{"formula": "Zn2GeSe4", "sg": "I-4, #82", "xc": "HSE06", "computed smallest direct band-gap energy E_g,dir [eV]": 2.05, "computed band gap including spin-orbit coupling [eV]": 1.91}
{"formula": "thallium(III) chloride", "sg": "C2/m, #12", "xc": "HSE06", "computed smallest direct band-gap energy E_g,dir [eV]": 3.40, "computed band gap including spin-orbit coupling [eV]": 3.31}
{"formula": "YCuO2", "sg": "Pmmn, #59", "xc": "r2SCAN+U", "computed smallest direct band-gap energy E_g,dir [eV]": 1.48}
{"formula": "ordered K0.5Na0.5GaO2", "sg": "C2, #5", "xc": "HSE06", "computed smallest direct band-gap energy E_g,dir [eV]": 4.54, "computed band gap including spin-orbit coupling [eV]": 4.54, "density [g/cm3]": 3.91, "decomposition energy ΔE_d (compound minus competing phases) [meV atom⁻¹]": 16}
{"formula": "Ti2OsO6", "sg": "Pbcn, #60", "xc": "r2SCAN", "computed smallest direct band-gap energy E_g,dir [eV]": 0.65}
{"formula": "K2CuVSe4", "sg": "Fddd", "xc": "HSE06", "computed smallest direct band-gap energy E_g,dir [eV]": 1.75, "computed band gap including spin-orbit coupling [eV]": 1.44}
{"formula": "In2SeS", "sg": "R3m", "xc": "HSE06", "computed smallest direct band-gap energy E_g,dir [eV]": 1.37, "computed band gap including spin-orbit coupling [eV]": 1.35}
{"formula": "rock-salt RbI", "sg": "Fm-3m", "lab value": "band gap = 6.1 eV (rocksalt)", "xc": "HSE06", "computed smallest direct band-gap energy E_g,dir [eV]": 4.93}
{"formula": "Ti2Si2O7", "sg": "P-1", "xc": "r2SCAN+U", "computed smallest direct band-gap energy E_g,dir [eV]": 2.10}
{"formula": "orthorhombic perovskite neodymium scandate", "lab value": "NdScO3 (Pnma): optical gap = 5.52 eV (extrapolated as a direct edge, at an unstated temperature, by spectroscopic ellipsometry, on a film)", "xc": "HSE06", "remark": "4f levels left out", "computed smallest direct band-gap energy E_g,dir [eV]": 6.15}
{"formula": "barium orthovanadate", "sg": "R-3m, #166", "lab value": "optical gap = 4.0 eV (rhombohedral, fundamental absorption boundary, optical absorption)", "xc": "HSE06", "computed smallest direct band-gap energy E_g,dir [eV]": 5.55, "computed band gap including spin-orbit coupling [eV]": 5.37}
{"formula": "Ga2GeO5", "sg": "P-1, #2", "xc": "HSE06", "computed smallest direct band-gap energy E_g,dir [eV]": 4.70}
{"formula": "Sr5V3O13", "sg": "P-6, #174", "xc": "HSEsol", "computed smallest direct band-gap energy E_g,dir [eV]": 3.85, "computed band gap including spin-orbit coupling [eV]": 3.82, "density [g/cm3]": 4.17}
{"formula": "KNdCl4", "sg": "P4/nbm, #125", "xc": "r2SCAN+rVV10", "remark": "4f levels left out", "computed smallest direct band-gap energy E_g,dir [eV]": 3.88}
{"formula": "BaCu2O4", "sg": "C2/m, #12", "xc": "HSE06", "computed smallest direct band-gap energy E_g,dir [eV]": 3.20}
{"formula": "Sn(SeO4)F2", "sg": "P4/n, #85", "xc": "HSE06", "computed smallest direct band-gap energy E_g,dir [eV]": 5.60, "computed band gap including spin-orbit coupling [eV]": 5.44}
{"formula": "TiSnO3", "sg": "R-3, #148", "lab value": "band gap = 1.82 eV (powder, diffuse reflectance)", "xc": "HSE06", "computed smallest direct band-gap energy E_g,dir [eV]": 2.99, "computed band gap including spin-orbit coupling [eV]": 2.51, "density [g/cm3]": 4.17, "decomposition energy ΔE_d (compound minus competing phases) [meV atom⁻¹]": 7}
{"formula": "CdBeTe2", "sg": "P3m1, #156", "xc": "HSE06", "computed smallest direct band-gap energy E_g,dir [eV]": 2.10}
{"formula": "niobium(V) oxide", "sg": "C2/c, #15", "lab value": "Nb2O5 (U3O8 type): band gap = 3.3 eV; Nb2O5 (orthorhombic, Pbam): band gap = 3.5 eV", "xc": "HSE06", "computed smallest direct band-gap energy E_g,dir [eV]": 4.41, "computed band gap including spin-orbit coupling [eV]": 3.60}
{"formula": "cubic K2Sn2O3", "xc": "HSE06", "computed smallest direct band-gap energy E_g,dir [eV]": 1.79}
{"formula": "beta-tellurium trioxide", "xc": "HSE06", "computed smallest direct band-gap energy E_g,dir [eV]": 3.05}
{"formula": "gadolinium titanium tantalate", "sg": "P2_1/c, #14", "xc": "HSE06", "computed smallest direct band-gap energy E_g,dir [eV]": 4.79}
{"formula": "LuRhO3 perovskite", "lab value": "band gap = 2.2 eV (perovskite, approximate)", "xc": "HSE06", "computed smallest direct band-gap energy E_g,dir [eV]": 2.79}
{"formula": "Sc2(CN2)3", "sg": "R-3c", "xc": "HSE06", "computed smallest direct band-gap energy E_g,dir [eV]": 4.71}
{"formula": "Na3Pr2YO6", "sg": "Fddd, #70", "xc": "HSE06", "remark": "4f levels left out", "computed smallest direct band-gap energy E_g,dir [eV]": 5.29}
{"formula": "Ra3SiO5", "sg": "I4/mcm, #140", "xc": "HSE06", "computed smallest direct band-gap energy E_g,dir [eV]": 4.59}
{"formula": "hydrogen silsesquioxane", "sg": "R-3m, #166", "xc": "HSE06", "computed smallest direct band-gap energy E_g,dir [eV]": 8.14}
{"formula": "silver sulphide", "sg": "Pn-3m, #224", "lab value": "Ag2S (P21/c): band gap = 1.1 eV (approximate value), band gap = 1.0 eV (300 K)", "xc": "HSE06", "computed smallest direct band-gap energy E_g,dir [eV]": 2.73, "computed band gap including spin-orbit coupling [eV]": 2.62}
{"formula": "KSc(CO3)2", "sg": "R-3, #148", "xc": "HSE06", "computed smallest direct band-gap energy E_g,dir [eV]": 5.81}
{"formula": "Na2MoO4", "sg": "Fd-3m", "lab value": "optical gap = 4.57 eV (absorption edge from [F(R)hv]^2 plot, UV-Vis diffuse reflectance)", "xc": "HSE06", "computed smallest direct band-gap energy E_g,dir [eV]": 6.00}
{"formula": "CaAlBO4", "sg": "I-4, #82", "xc": "HSE06", "computed smallest direct band-gap energy E_g,dir [eV]": 7.04}
{"formula": "BaBeO2", "sg": "I-42d, #122", "xc": "HSE06", "computed smallest direct band-gap energy E_g,dir [eV]": 5.47, "computed band gap including spin-orbit coupling [eV]": 5.03}